Computed values

orthorhombic ordered AgCoAl0.5Ga0.5O3 (Pmm2, No. 25), FM by r²SCAN → net spin moment 0.5 μB/atom
hexagonal PdCo2RuGe2 (P-6m2, No. 187), at p = 10 GPa by PBE (remark: doubtful) → net spin moment 0.3 μB/atom
YFeO3 (Pm-3m) by r²SCAN → net spin moment 0.7 μB/atom
tetragonal Pb2Rh2O5 (P4/mmm, No. 123) by PBE → net spin moment 0.2 μB/atom
tetragonal vanadyl molybdate (P4/n, No. 85), -1.2% (001) biaxial strain by HSE06 → net spin moment 0.1 μB/atom
tetragonal Ca2Cr2GeO7 (P-42_1m, No. 113) by r²SCAN → net spin moment 0.5 μB/atom
monoclinic Cr4GeO8 (C2/m, No. 12) by r²SCAN → net spin moment 0.9 μB/atom
Mn2Fe2PdNi11 (Amm2), +2% biaxial strain in the (100) plane, other dimensions held by PBEsol → net spin moment 1.2 μB/atom
cubic barium ruthenate by HSE06 → net spin moment 0.4 μB/atom; vs experiment: saturation moment per atom = 0.16 μB (3C cubic perovskite)
TiVS4 (P-3m1), on the lattice of HfVS4 by r²SCAN → net spin moment 0.2 μB/atom
Cr3NbN4 (P4/mmm), on the lattice of Ti3NbN4 by PBEsol → net spin moment 0.9 μB/atom
cubic manganese dioxide (Pa-3, No. 205), FM by rSCAN → net spin moment 1.0 μB/atom
tetragonal Ca2MoFeSi2 (P-4m2, No. 115) by r2SCAN+rVV10 → net spin moment 0.4 μB/atom
rhombohedral SrFe2TiO6 (R3, No. 146) by PBEsol → net spin moment 0.0 μB/atom
Ni4Zn (R-3m), -0.8% uniaxial strain along [0001] by PBE (remark: doubtful) → net spin moment 0.3 μB/atom
KAuMnS2 (I-4m2) by PBEsol (remark: not the ground state) → net spin moment 1.0 μB/atom
hexagonal Mg2EuCo9 (P6_3/mmc, No. 194) by PBE+U → net spin moment 0.5 μB/atom
monoclinic Nb2TiVSe8 (C2/m, No. 12), +0.75% (001) biaxial strain by PBEsol → net spin moment 0.2 μB/atom
monoclinic RuCoNi (C2/m, No. 12), uniaxial strain ∥ [010]: +3%, transverse dimensions constant by PBEsol → net spin moment 0.6 μB/atom
hexagonal MgMn6Ga3As3 (P-6m2, No. 187), +0.8% (0001) biaxial strain by PBE → net spin moment 1.0 μB/atom
monoclinic copper pyroarsenate (C2, No. 5), +1% (100) biaxial strain by PBE (remark: not the ground state) → net spin moment 0.2 μB/atom
Cs2CuF4 (I4/mmm) by LDA → net spin moment 0.1 μB/atom
trigonal Cr5Se8 (P-3m1, No. 164), at p = 2 GPa by PBEsol → net spin moment 1.0 μB/atom
rhombohedral CdMn4S5 (R-3m, No. 166), +0.75% (0001) biaxial strain by PBEsol → net spin moment 1.7 μB/atom
monoclinic Sr4Ni9O17 (C2, No. 5) by PBE+U → net spin moment 0.5 μB/atom
orthorhombic Fe2PtNi (Pmmm, No. 47) by LDA → net spin moment 1.6 μB/atom
tetragonal Eu4Cu3In8Ga8 (P4/mmm, No. 123) by PBE+U → net spin moment 0.0 μB/atom
rhombohedral ordered MnSe0.5Te0.5 (R3m, No. 160) by PBE+D2 (remark: not the ground state) → net spin moment 2.5 μB/atom
cubic BaNi4In12 (Im-3, No. 204) by PBE → net spin moment 0.0 μB/atom
orthorhombic Fe2Co3Ni3 (Pmmm, No. 47), +4.5% (001) biaxial strain by PBE → net spin moment 1.6 μB/atom
VNi3Te8, atomically thin sheet, +1.5% in-plane biaxial strain by LDA → net spin moment 0.1 μB/atom
Pb2FeTaO6 (P4/mmm), +1.6% biaxial strain in the (001) plane by PBEsol (remark: not the ground state) → net spin moment 0.3 μB/atom